{"formula": "GaN", "sg": "P63/mmc", "xc": "GGA-PBE", "static ε_r": 69.7, "experiment": "GaN (wurtzite, P63mc): static permittivity 8.9"}
{"formula": "Sr2TiZrO6", "sg": "I4/m", "xc": "GGA-PBEsol", "static ε_r": 74.0}
{"formula": "ILiO3", "sg": "P63", "xc": "GGA-PBEsol", "static ε_r": 8.9, "experiment": "static permittivity 6.6 (for longitudinal-wave transducer element)"}
{"formula": "BaMgSe2", "sg": "R-3m", "case": "under 6 GPa", "xc": "GGA-PBE", "static ε_r": 14.0}
{"formula": "ordered Hf0.5Zr0.5S2", "sg": "P2/m", "xc": "PBE+D3(BJ)", "remark": "doubtful", "static ε_r": 34.4}
{"formula": "ordered Mg0.25Cd0.25Zn0.5S", "sg": "P3m1", "case": "+1.5% [0001] uniaxial strain", "xc": "GGA-PBEsol", "static ε_r": 8.8}
{"formula": "ceria (CeO2)", "sg": "Fm-3m", "xc": "GGA-PBE", "static ε_r": 31.4, "experiment": "static permittivity 26 (cubic)"}
{"formula": "Al3As2Sb", "sg": "P3m1", "xc": "GGA-PBEsol", "remark": "doubtful", "static ε_r": 12.5}
{"formula": "Mg4O8PbSi", "sg": "F-43m", "xc": "GGA-PBEsol", "static ε_r": 11.3}
{"formula": "FISr", "sg": "P4/nmm", "xc": "GGA-PBEsol", "static ε_r": 7.8}
{"formula": "vacancy-ordered double perovskite Br6K2Pt", "sg": "Fm-3m", "case": "ε_biax = +1.5% in the (001) plane", "xc": "DFT-LDA", "remark": "doubtful", "static ε_r": 10.5}
{"formula": "α-GaPO4", "sg": "P3121", "case": "at 16 GPa", "xc": "DFT-LDA", "static ε_r": 8.7, "experiment": "GaPO4 (alpha-quartz type, P3121) at ambient pressure: static permittivity 6.6 (single crystal, along c, 298 K, unclamped, at 1 kHz)"}
{"formula": "rutile MgF2", "sg": "P42/mnm", "case": "-3.6% biaxial strain in the (001) plane", "xc": "DFT-LDA", "static ε_r": 5.4, "experiment": "unstrained MgF2 (P42/mnm): static permittivity 5 (bulk value)"}
{"formula": "ordered W0.5Mo0.5S2", "sg": "P-6m2", "case": "(0001) plane strained biaxially by +2%, remaining dimensions unchanged", "xc": "PBE+D3(BJ)", "static ε_r": 12.4}
{"formula": "MgO", "case": "(001) plane strained biaxially by +2.4%, remaining dimensions unchanged", "xc": "GGA-PBE", "static ε_r": 13.0, "experiment": "unstrained MgO (Fm-3m): static permittivity 9.65 (298 K, dielectric measurement)"}
{"formula": "OZn", "sg": "P42/mnm", "xc": "GGA-PBE", "remark": "doubtful", "static ε_r": 10.3, "experiment": "OZn (P63mc): static permittivity 8.84 (compressional-mode transducer orientation)"}
{"formula": "O2Zr", "sg": "P42/nmc", "xc": "GGA-PBEsol", "static ε_r": 50.0, "experiment": "static permittivity 26 (tetragonal, ceramic, 298 K, at 100 kHz)"}
{"formula": "3R-AlCuO2", "xc": "GGA-PBEsol", "static ε_r": 9.5, "experiment": "static permittivity 9.3 (single crystal, in the basal plane, infrared reflectance and fringe fit)"}
{"formula": "AlN", "sg": "F-43m", "case": "ε_biax = -1% in the (111) plane", "xc": "GGA-PBE", "static ε_r": 8.5, "experiment": "AlN (F-43m): static permittivity 8.07 (film, from the ellipsometric dielectric function)"}
{"formula": "double perovskite AlO6SbSr2", "xc": "GGA-PBE", "static ε_r": 20.8}
{"formula": "CuAu-ordered GaP0.5As0.5", "sg": "P-4m2", "case": "ε_biax = +0.5% in the (001) plane", "xc": "GGA-PBE", "remark": "doubtful", "static ε_r": 15.4}
{"formula": "Lu2S4Zn", "sg": "Fd-3m", "xc": "GGA-PBE", "remark": "doubtful", "static ε_r": 15.1}
{"formula": "C2SiTi", "sg": "R3m", "case": "ε_biax = +2% in the (0001) plane", "xc": "r2SCAN meta-GGA", "static ε_r": 18.0}
{"formula": "B3Al5N8", "sg": "Pm", "xc": "GGA-PBEsol", "static ε_r": 11.6}